Calculated properties

rock salt potassium fluoride / r2SCAN meta-GGA / calculated band gap Eg: 6.91 eV; vs experiment: band gap 10.7 eV (rocksalt)
monoclinic ordered In4Se0.5S2.5 [P2/m, monoclinic] / SevenNet-0 (machine-learned potential) (remark: doubtful: it relaxed to a cell whose proportions differ from the given one's by over 8%) / formation energy from the elements: -0.45 eV per atom
Ge2HfSi3N8 [Pm] / DFT (PBE) (remark: doubtful: it includes the strain energy of another functional's geometry) / formation energy from the elements: -0.68 eV per atom
trigonal Ga3InS3Se [P3m1, trigonal] / HSE06 hybrid DFT / calculated largest spacing between adjacent energy levels near the Fermi level: 1.994 eV / calculated occupied-unoccupied gap: 1.994 eV
orthorhombic Al3Cu2Ir [Cmmm, orthorhombic], neutral Cu_Al defect (8-fold site), 24-atom simulation cell, with respect to the elemental phases / rSCAN (remark: doubtful: it includes the strain energy of another functional's geometry) / formation energy: 0.74 eV
gallium(II) sulfide, neutral V_S defect in a sheet, 36-atom host supercell / DFT (PBEsol) / ionization potential: 5.87 eV
orthorhombic CoGeMgO4 [Imma, orthorhombic], neutral V_Ge defect, 28-atom host supercell / BLYP (remark: doubtful) / net spin magnetic moment per cell: 0.000 μ_B / largest on-site spin moment: 2.808 μ_B
orthorhombic ordered In0.8Ga0.2Sb(100) surface [Imm2, orthorhombic], film thickness 6.8 Å / DFT (PBEsol) / ionization potential: 4.62 eV
HfTe2 [P-3m1], neutral O interstitial, 27-atom cell / PBE+D3(BJ) / density of states within about 0.4 eV of the Fermi energy: 0.242 states/eV per atom
orthorhombic hafnia [Pbca, orthorhombic] / DFT (PBEsol) / cell parameter a: 5.152 Å / unit cell dimension b: 5.270 Å / unit-cell parameter c: 10.11 Å / mass density: 10.19 g cm⁻³ / nearest-neighbor distance averaged over all atoms: 2.089 Å / shortest interatomic contact: 2.048 Å; vs experiment: a = 5.06, b = 10.017, c = 5.228 Å (diffraction, on the paper's own axes); HfO2 (phase not stated): density 10.2 g/cm³
orthorhombic Nb2O8TaW(010) surface [Cmm2, orthorhombic], film thickness 7.0 Å / DFT (PBEsol) / surface energy σ: 1.16 J/m²
alpha-mercury(II) iodide [P42/nmc, tetragonal], two-dimensional structure, 1 layer thick / r2SCAN+D4 / conduction band minimum below the vacuum level: 4.19 eV
BaPbO3 [Imma], neutral Pb vacancy, 30-atom cell / r2SCAN meta-GGA / net spin magnetic moment per cell: 3.999 μ_B / largest on-site spin moment: 0.590 μ_B
In3AlP2As2 [Cm], (010) surface, 6.2 Å film / DFT (PBEsol) / ionization potential: 5.19 eV
Zr2CO [P4/mmm], (110) surface, 6.9 Å film / DFT (PBEsol) / surface energy σ: 1.48 J/m²
Hf2TiN3 [I4/mmm] / SevenNet-0 (machine-learned potential) / V/N: 11.1 A^3/atom
Ga3Al3P4Sb2 [Pmm2], As substituting for Sb (next to 4 Ga), 1 in 4 / AM05 (remark: doubtful: it includes the strain energy of another functional's geometry) / substitution energy E_sub: -0.52 eV
tetragonal As2Ga3Sb(100) surface [I-4m2, tetragonal], film thickness 6.2 Å / r2SCAN+D3(BJ) (remark: doubtful: it includes the strain energy of another functional's geometry) / surface energy σ: 0.81 J/m²
tetragonal CoGa3(100) surface [P42/mnm, tetragonal], film thickness 9.4 Å / DFT (PBE) / workfunction: 4.38 eV
rhombohedral AsSbSnZn(11-20) surface [R3m, rhombohedral], film thickness 6.4 Å / r2SCAN+SOC (remark: doubtful) / density of states within about 0.2 eV of the Fermi energy: 0.196 states/eV per atom
monoclinic Nb2Se3(010) surface [P21/m, monoclinic], film thickness 3.4 Å / r2SCAN+D3(BJ)-ATM / surface energy σ: 0.81 J/m²
Si2CSn [Pmn21] / DFT (PBE) / orientationally averaged effective hole mass (harmonic average): 0.215 m0 / polycrystalline shear modulus in the Voigt-Reuss-Hill approximation: 70.22 GPa / VRH Young's modulus: 170.6 GPa / highest Γ-point phonon frequency of the simulation cell: 713.1 1/cm
trigonal CrS2Se2W [P3m1, trigonal], neutral Cr_W defect, 24-atom simulation cell, with respect to the elemental phases / DFT-LDA (remark: doubtful: it includes the strain energy of another functional's geometry) / formation energy: 0.45 eV
monoclinic GeO8SiSn2 [P2, monoclinic], neutral Ge_Si defect, 48-atom host supercell / r2SCAN+D3(BJ)-ATM / calculated largest spacing between adjacent energy levels near the Fermi level: 2.972 eV / calculated occupied-unoccupied gap: 2.972 eV
monoclinic ordered Ge0.75Si0.25 [C2/m, monoclinic], neutral V_Si defect, biaxially strained by +0.8% in the (100) plane ({111} in cubic notation), cell of 32 atoms / DFT (PBEsol) / calculated occupied-unoccupied gap: 0.000 eV
WSeTe [Pnma], sheet, 2 layers / HSE06@PBE / conduction band minimum below the vacuum level: 3.41 eV
trigonal S2SeZn3(11-20) surface [P3m1, trigonal], film thickness 5.8 Å / PBE+D3 / ionization potential: 5.76 eV
cubic niobium iron antimonide [F-43m, cubic] / r2SCAN meta-GGA / V/N: 17.3 A^3/atom
Ta2WSi6, (001) film, about 13 Å thick ({0001} on the underlying hexagonal axes), with Hf for the outermost Ta / revPBE / density of states within about 0.2 eV of the Fermi energy: 0.422 states/eV per atom
monoclinic NbO5V [P2/m, monoclinic] / DFT (PBEsol) / electron effective mass: 1.23 m0
HfScB4 [Immm] / SevenNet-0 (machine-learned potential) / V/N: 10.0 A^3/atom
L10 FeNi(101) surface, film thickness 12.3 Å / r2SCAN meta-GGA (remark: doubtful: it includes the strain energy of another functional's geometry) / surface energy σ: 2.33 J/m²